Within GGA-PBE, the (0001) facet of α-quartz-type CO2 (slab thickness = 7.7 Å) (remark: doubtful: it includes the strain energy of another functional's geometry) is found to have a surface energy σ of -1.15 J m-2. Within revPBE, the (100) facet of CuIn2PS2 [#119] (slab thickness = 8.0 Å) (remark: doubtful: it includes the strain energy of another functional's geometry) is found to have a surface energy σ of 0.37 J m-2. The (101) facet of α-Si2W (slab thickness = 9.0 Å) was studied in LDA (remark: doubtful: it includes the strain energy of another functional's geometry), where its surface energy σ equals 2.49 J m-2. Within r²SCAN, the (11-20) facet of BGaP2 [#160] (slab thickness = 7.0 Å) is found to have an EA of 4.59 eV. Within LDA, Co3Pd [#25] is found to have an a-axis lattice constant of 2.539 Å, a cell parameter along the b axis of 4.033 Å and a c-axis lattice parameter of 4.383 Å. Within AM05, the (110) facet of HINaRb [#99] (slab thickness = 9.2 Å) is found to have an ionisation energy of 4.15 eV. rock-salt AgCl [#225] was studied in GGA-PBE, where its average volume per atom equals 22.0 Å³ per atom. Experimentally, it has a volume of 21.33 Å³/atom (diffraction). Within GGA-PBEsol, the (110) facet of Hf2IMgN3 [#123] (slab thickness = 11.2 Å) is found to have a density of states within about 0.2 eV of the Fermi energy of 0.297 states/eV per atom. The (001) facet of Mg3O5Zn2 [#71] (slab thickness = 22.7 Å) was studied in PBE+D2, where its EA equals 4.43 eV. A neutral N-site vacancy in CNTiZr [#123] (32-atom supercell, elemental reference states) was studied in LDA (remark: doubtful: it includes the strain energy of another functional's geometry), where its energy of formation equals 3.05 eV. Si at the As position (next to 4 Ga) in As2Ga5InSb4 [#156] (1-in-6 replacement) was studied in GGA-PBEsol, where its theoretical HOMO-LUMO energy gap ΔEHL equals 0.000 eV. A free-standing 2D crystal of Mo2S3Se3W [#8] (layer number N = 1) was studied in r²SCAN+D3(BJ) (remark: doubtful), where its ionisation energy equals 5.62 eV. A neutral Se-on-Te antisite defect (next to 3 W) in MoSe3TeW [#156] (36-atom supercell, elemental reference states) was studied in rev-vdW-DF2, where its energy of formation equals -0.90 eV. Se4SnZr [#82] was studied in HSE, where its theoretical VBM–CBM gap equals 1.64 eV. Within GGA-PBEsol, the (100) facet of AuO2Rb [#63] (slab thickness = 9.4 Å) is found to have an ionisation energy of 3.59 eV. The (11-20) facet of BaSi2 [#191] (slab thickness = 8.2 Å) was studied in GGA-PBEsol, where its work function φ equals 3.19 eV.